Simulation summary

α-SrSiO3 (space group C2/c, monoclinic), -0.8% biaxial strain in the (100) plane by PET-OMAD-S (machine-learned potential) => V/N 14.6 Å³/atom; vs experiment: unstrained SrSiO3 (C2/c): volume 14.87 Å³/atom (293 K, diffraction)
potassium thallium copper chloride (KTlCu2Cl4) (space group I222, orthorhombic) by DFT-PBEsol => V/N 25.8 Å³/atom
barium strontium magnesium arsenide (BaSrMgAs2) (space group Cmc21, orthorhombic), at 1 GPa by DFT-PBEsol => V/N 28.9 Å³/atom
Zr-Cu-Al compound ZrCu2Al (space group P63/mmc, hexagonal) by DFT-r2SCAN => V/N 15.3 Å³/atom
rubidium cesium rhodium fluoride (Rb2CsRhF6) (space group Fm-3m, cubic) by PET-OMat-S+D3(BJ) (machine-learned potential) => V/N 21.1 Å³/atom
Cu8 F6 S1 (space group R-3, rhombohedral) by DFT-r2SCAN => V/N 12.1 Å³/atom
ScIrCoIn (space group F-43m) by DFT-HSE06 => V/N 15.7 Å³/atom
Al3 As5 B2 (space group Imm2, orthorhombic), -1.5% biaxial strain in the (100) plane by DFT-PBEsol => V/N 18.4 Å³/atom
barium zinc bismuth bromide (BaZnBiBr) (space group R-3m, rhombohedral) by DFT-PBEsol => V/N 33.2 Å³/atom
Mg-Pd-Zn compound MgPd2Zn (space group P4/mmm, tetragonal) by HSE12s => V/N 14.9 Å³/atom
Ta-Al-W compound Ta4AlW5 (space group P4/mmm, tetragonal), -1% biaxial strain in the (001) plane by DFT-PBEsol => V/N 16.1 Å³/atom
VRhSb (space group F-43m) by optPBE-vdW => V/N 18.9 Å³/atom
La2 S1 Te1 (space group R-3m, rhombohedral) by optB88-vdW => V/N 29.5 Å³/atom
LiAgGa2S4 (space group I-42m) by BEEF-vdW => V/N 21.3 Å³/atom
Mg-Mn-Co compound MgMnCo2 (space group P4/mmm, tetragonal), -0.75% biaxial strain in the (001) plane by DFT-r2SCAN => V/N 12.4 Å³/atom
Hf1 S4 Si1 (space group I41/amd, tetragonal) by MACE-MPA-0 (machine-learned potential) => V/N 21.2 Å³/atom
Mo10AlSn (space group C2/m) by DFT-PBEsol => V/N 15.6 Å³/atom
indium manganese vanadium hydride (InMnVH6) (space group P312, trigonal) by DFT-r2SCAN (remark: doubtful: the cell isn't fully relaxed) => V/N 11.0 Å³/atom
ruthenium silicide (Ru2Si3) (space group P-3m1, trigonal) by OFR2 => V/N 14.0 Å³/atom; vs experiment: Ru2Si3 (P-4c2): volume 13.47 Å³/atom (diffraction)
molybdenum phosphide (MoP2) (space group C2/m, monoclinic), +3% biaxial strain in the (001) plane by HISS => V/N 14.7 Å³/atom
Cd2Mg2S3Se (space group Pmm2) by DFT-HSE06 => V/N 24.9 Å³/atom
chromium nickel oxide (CrNiO3) (space group R-3, rhombohedral) by MS1 => V/N 9.5 Å³/atom
lanthanum indium oxide (LaInO3) (space group R-3c, rhombohedral) by r2SCAN+D4 => V/N 14.0 Å³/atom; vs experiment: LaInO3 (Pnma): volume 13.97 Å³/atom (295 K, diffraction)
lead tantalum oxide (PbTa2O6) (space group C2/m, monoclinic) by r2SCAN+rVV10 => V/N 14.7 Å³/atom
La2Pd2Sn (space group Immm) by DFT-HSE06 => V/N 24.4 Å³/atom
niobium germanide (NbGe) (space group P213, cubic) by LAK => V/N 17.5 Å³/atom
silver cobalt selenide (AgCoSe2) (space group C2/m, monoclinic) by DFT-PBEsol => V/N 19.3 Å³/atom
Ta-Pt compound TaPt5 (space group C2/m, monoclinic), +1.5% biaxial strain in the (001) plane by DFT-PBEsol => V/N 15.5 Å³/atom
Rh-Pd-Cu-Al compound RhPdCuAl (space group F-43m, cubic), at 3 GPa by PET-MAD-S 1.6 (machine-learned potential) => V/N 13.0 Å³/atom
Al2 As2 Ga1 Sb1 (space group Imm2, orthorhombic), +1.2% biaxial strain in the (010) plane by r2SCAN+D4 => V/N 25.0 Å³/atom
C1 Ge9 (space group R3m, rhombohedral) by DFT-PBEsol => V/N 20.7 Å³/atom
Ta-Zn compound TaZn3 (space group Pm-3m, cubic) by DFT-PBEsol => V/N 14.5 Å³/atom